Simulation summary

1. Hg$_3$S$_2$Se [R3, rhombohedral]: Stillinger-Weber (force field) mean atomic volume 26 Å3/atom
2. Si$_2$CN$_4$ [Aea2, orthorhombic], ε$_{biax}$ = -1.2% in the (001) plane: DFT (PBEsol) mean atomic volume 13 Å3/atom
3. marcasite-type FeSe$_2$ [Pnnm, orthorhombic]: DFT-LDA mean atomic volume 15 Å3/atom; vs expt.: volume = 16.61 Å³/atom (diffraction)
4. Ta$_3$Nb$_4$Ru$_7$ [P4mm, tetragonal], ε$_{biax}$ = +0.75% in the (001) plane: DFT (PBE) mean atomic volume 16 Å3/atom
5. Hf3ZrO8 [P-4m2], at 12 GPa: MACE-MPA-0 (machine-learned potential) mean atomic volume 11 Å3/atom
6. HfTa$_3$Si$_4$ [Pmmm, orthorhombic], P = 5 GPa: PET-OMAD-S (machine-learned potential) mean atomic volume 15 Å3/atom
7. fcc Ni: DFT (PBEsol) mean atomic volume 10 Å3/atom; vs expt.: volume = 10.94 Å³/atom (293 K, diffraction)
8. CaHfPd$_4$P$_4$ [C2/m, monoclinic], under uniaxial strain of -2% in the [010] direction: MACE-MPA-0 (machine-learned potential) mean atomic volume 16 Å3/atom
9. thortveitite-type In2Ge2O7 [C2/m], +1.6% uniaxial strain along [100]: PET-OMat-S (machine-learned potential) mean atomic volume 14 Å3/atom; vs expt.: unstrained In2Ge2O7 (C2/m): volume = 12.54 Å³/atom (diffraction)
10. Ga$_3$P$_2$As [Imm2, orthorhombic]: GFN1-xTB (tight binding) mean atomic volume 23 Å3/atom
11. PbF$_4$ [I4/mmm, tetragonal]: vdW-DF-cx mean atomic volume 15 Å3/atom; vs expt.: volume = 14.48 Å³/atom (diffraction)
12. Cu$_3$VO$_4$ [I$\bar{4}$2m, tetragonal]: PET-OMat-S (machine-learned potential) mean atomic volume 12 Å3/atom
13. CaPtCdSn [Amm2], +1.5% biaxial strain in the (010) plane: MACE-MPA-0 (machine-learned potential) mean atomic volume 23 Å3/atom
14. BiSb$_3$Te$_6$ [Pm, monoclinic], under uniaxial strain of -1% in the [010] direction: PBE+D3(BJ) mean atomic volume 32 Å3/atom
15. TiSnSi2O8 [P3], at 1.5 GPa: DFT-LDA mean atomic volume 17 Å3/atom
16. NbWMo$_2$Se$_8$ [P3m1, trigonal]: PBE+D3(BJ) mean atomic volume 20 Å3/atom
17. SrFe2TiO6 [R32]: SevenNet-l3i5 (machine-learned potential) mean atomic volume 12 Å3/atom
18. Sb4N3F3 [C2/m], at 6 GPa: PET-MAD-S 1.6 (machine-learned potential) mean atomic volume 14 Å3/atom
19. ordered CsCl$_{0.25}$Br$_{0.75}$ [Cmmm, orthorhombic], ε$_{biax}$ = -0.5% in the (001) plane: PET-MAD-S 1.6 (machine-learned potential) mean atomic volume 39 Å3/atom
20. TiZr$_2$TaSi$_4$ [Pmmm, orthorhombic]: PET-OMAD-S (machine-learned potential) mean atomic volume 16 Å3/atom
21. NiSb [Fm$\bar{3}$m, cubic]: MACE-MPA-0 (machine-learned potential) mean atomic volume 18 Å3/atom; vs expt.: NiSb (P63/mmc): volume = 17.22 Å³/atom (diffraction)
22. ZnRhCrO$_4$ [P4$_3$22, tetragonal]: PBE+U mean atomic volume 11 Å3/atom
23. ZrSe2 [P-3m1]: r²SCAN+rVV10 mean atomic volume 26 Å3/atom
24. Co$_2$RuNi [P$\bar{6}$m2, hexagonal]: DFT (PBE) (remark: not the ground state) mean atomic volume 12 Å3/atom
25. HfZr$_3$Si$_4$S$_4$ [I4mm, tetragonal]: r2SCAN meta-GGA mean atomic volume 17 Å3/atom
26. Zn$_2$HfPbO$_6$ [R3, rhombohedral]: DFT (PBEsol) mean atomic volume 12 Å3/atom
27. monoclinic Ga$_2$S$_3$ [Cc, monoclinic]: DFT (PBE) mean atomic volume 23 Å3/atom; vs expt.: volume = 21.34 Å³/atom (294 K, diffraction)
28. defect chalcopyrite CdGa$_2$Te$_4$ [I$\bar{4}$, tetragonal]: DFT (PBEsol) mean atomic volume 31 Å3/atom; vs expt.: volume = 31.32 Å³/atom (diffraction)
29. cubic WO$_3$: DFT (PBE) mean atomic volume 14 Å3/atom; vs expt.: WO3 (P21/c): volume = 13.22 Å³/atom (diffraction)
30. FeSb$_2$ [I4/mcm, tetragonal], under uniaxial strain of +0.5% in the [001] direction: DFT (PBEsol) mean atomic volume 19 Å3/atom; vs expt.: unstrained FeSb2 (Pnnm): volume = 20.32 Å³/atom (diffraction)
31. M'-YTaO4 [P2/c], +3% biaxial strain in the (100) plane: PET-MAD-S 1.6 (machine-learned potential) mean atomic volume 13 Å3/atom; vs expt.: unstrained YTaO4 (P2/c): volume = 12.25 Å³/atom (diffraction)
32. LiLa4AuO8 [Cmmm]: r²SCAN+D3(BJ) mean atomic volume 15 Å3/atom; vs expt.: volume = 14.80 Å³/atom (diffraction)